{"compound": "D022 TaAl3", "method": "PET-MAD-S 1.6 (machine-learned potential)", "atomic volume [Å3/atom]": 15.6, "measured": "volume 15.75 Å³/atom (293 K, diffraction)"}